crystal, space group, system, method, result, observed
BaCa2O3, No. 71, -, LDA, bulk modulus 105 GPa, -
Si4GeC3, No. 215, +0.8% biaxial strain in the (001) plane, r2SCAN+D3(BJ), calculated band gap 0.00 eV, -
NaLiRaSnSe4, No. 82, +2.4% uniaxial strain along [001], PBEsol, static permittivity 10.7, -
In2Ni2BiSb, No. 115, -, SOGGA, density of states within about 0.4 eV of the Fermi level 0.431 states/eV per atom; energy of mixing from InNiSb and InNiBi in the F-43m structure 1.276 meV/atom, -
Mg2LaPtGa, I4mm, -, PET-MAD-S 1.6 (machine-learned potential), bulk modulus 72 GPa, -
Ta2NbOs3Rh6, No. 12, -, r2SCAN, calculated band gap 0.00 eV, -
CrRh4CuGa2, P4/mmm, -, r2SCAN, net moment 0.00 μB per atom, -
CaAuRuSi2, No. 119, -, HISS, calculated band gap 0.00 eV, -
lutetium oxyfluoride (LuOF), No. 166, -, mBJ, calculated band gap 7.26 eV, -
Ta3FeRh2, No. 123, on the lattice of Hf3FeRh2, r2SCAN, net moment 0.19 μB per atom, -
Al4AsSb3, No. 115, -2% uniaxial strain along [100], PET-MAD-S 1.6 (machine-learned potential), volume 27.5 Å³ per atom, -
InB4PAs4, No. 82, -, AFQMC, cohesive energy 4.242 eV/atom, -
CdInGaTe4, No. 82, -, HSE06, energy of formation -0.50 eV per atom, -
Mg2YSi2, No. 123, "+1.6% biaxial strain in the (001) plane, other dimensions held", PET-OMAD-S (machine-learned potential), lowest optical phonon at the zone centre (negative if imaginary) 132.2 cm⁻¹, -
Y3AgAl5, No. 189, -, LDA, volume 19.9 Å³ per atom, -
rock-salt NbC, Fm-3m, +1.5% uniaxial strain along [111], PBEsol+DMFT, calculated band gap 0.00 eV, "unstrained NbC (Fm-3m): band gap 0 eV (a metal, no gap)"